Crystal; Symmetry; System; Method; Remark; Volume [Å³ per atom]; expt.
rutile VO2; P42/mnm; -; SevenNet-0 (machine-learned potential); doubtful: it relaxed to a cell whose proportions differ from the given one's by over 8%; 10.3; volume = 9.77 Å³/atom (diffraction)
Ge5HfN8; I-4; -; PET-OMat-S (machine-learned potential); -; 12.4; -
GeHf2O8Si; C2/m; -; SevenNet-0 (machine-learned potential); -; 10.7; -
Pb2Mg3S4Se; Imm2; -; PBE; -; 29.1; -
zinc blende GaSb; -; -; PBEsol; -; 28.6; -
CdGeN2; P3m1; at 3 GPa; PBE; -; 13.7; -
AlAs2Ga2N; P3m1; -; LDA; -; 18.0; -
YRe2SiC; Cmcm; -2% biaxial strain in the (001) plane; PBE; -; 15.4; -
PdTe2; P-3m1; at 1.5 GPa; PBEsol; -; 23.4; PdTe2 (P-3m1) at ambient pressure: volume = 23.90 Å³/atom (113 K, diffraction)
NaCrO2; C2/m; -3% biaxial strain in the (001) plane; PBEsol; -; 9.6; -
Br2CO3Pb2; P4/mbm; at 7.5 GPa; r²SCAN; -; 17.7; Br2CO3Pb2 (P4/mbm) at ambient pressure: volume = 19.67 Å³/atom (diffraction)
GeSiSn2; Pmm2; under uniaxial strain of -1% in the [001] direction; GFN1-xTB (tight binding); -; 27.6; -